Computed values

hybrid DFT (HSE06) gives double perovskite La₂LiO₆Ta (pressurized to 3 GPa) a first-shell Ta bond distance (max.) of 1.984 Å and a change in cell volume of -2.761 %. DFT (PBEsol) gives Sn4Zn2Se5Te [P3m1] (on the lattice of Hg4Zn2Se5Te) a near-Fermi-level density of states (DOS, window half-width ≈ 0.4 eV) of 0.280 states/eV per atom. PET-MAD-S 1.6+D3(BJ) (machine-learned potential) gives Bi₂Po₃ [R3̄m] a C44 of 25.92 GPa and a Voigt-Reuss-Hill Poisson ratio ν_VRH of 0.334. rev-vdW-DF2 predicts that CrMoP₂ [P3̄m1] has a near-Fermi-level density of states (DOS, window half-width ≈ 0.4 eV) of 0.571 states/eV per atom. rev-vdW-DF2 gives θ-tantalum(III) nitride an atomic volume of 10.7 Å³/atom. Measurements on it find a volume of 10.78 Å³/atom (diffraction). PET-MAD-S 1.6+D3(BJ) (machine-learned potential) gives In2Te3 [I41md] an atomic volume of 39.9 Å³/atom. In the lab, In2Te3 (F-43m) shows a volume of 35.18 Å³/atom (diffraction). BEEF-vdW predicts that Co₄NiPt₅ [P2/m] has a near-Fermi-level density of states (DOS, window half-width ≈ 0.2 eV) of 1.048 states/eV per atom, a DOS spin polarization near EF of -61.65 % and a max. atomic spin moment ms of 1.861 μB. LAK gives Co₄Ga₂MgNb [P4/mmm] (remark: doubtful: it includes the strain energy of another functional's geometry) a formation enthalpy of -0.07 eV/atom. DFT (PBEsol) gives MoMnCu6 [P-6m2] (remark: not the ground state) a near-Fermi-level density of states (DOS, window half-width ≈ 0.2 eV) of 0.685 states/eV per atom, a DOS spin polarization near EF of -16.88 % and a max. atomic spin moment ms of 3.708 μB. evGW@r2SCAN gives C10H12N2 [Cc] (at 1.5 GPa) a theoretical bandgap of 5.34 eV. rVV10+U predicts that CrHO₃Sr₂ [Immm] (remark: not the ground state) has a magnetization M of 0.43 μ_B/atom. r2SCAN+rVV10 gives BiBrPo [P3m1] (uniaxial strain ε = +3% along [112̄0]) a strong-absorption onset (α = 10 μm⁻¹) of 1.817 eV, a spectral reflectance at 589 nm of 42.45 %, a refractive index at 589 nm of 4.560, an extinction coefficient k at 589 nm of 0.886, a refractive index at 193 nm of 0.671 and an extinction coefficient k at 193 nm of 1.265. DFT (LDA) predicts that Al₂Ga₄N₅P [Cm] (pressurized to 2 GPa) (remark: doubtful: the gap is so narrow that the bands may be crossed or inverted) has a theoretical min. direct gap of 0.103 eV. MACE-MPA-0 (machine-learned potential) gives Mg₄O₉Ta₂ [P3c1] an atomic volume of 11.2 Å³/atom. As measured, Mg4O9Ta2 (P-3c1) has a volume of 10.82 Å³/atom (diffraction). DFT (r2SCAN) gives Hg₄SeTe₄Zn [R3m] (uniaxial strain ε = -0.5% along [0001]) an E(ε) − E(0) of 0.151 meV per atom and a uniaxial stress (tension positive) of -0.282 GPa. rev-vdW-DF2 predicts that β-divanadium pentoxide [P2₁/m] (-1% (001) biaxial strain) has an E(ε) − E(0) of 2.084 meV per atom and a half-trace of the in-plane stress tensor (compression negative) of -2.687 GPa.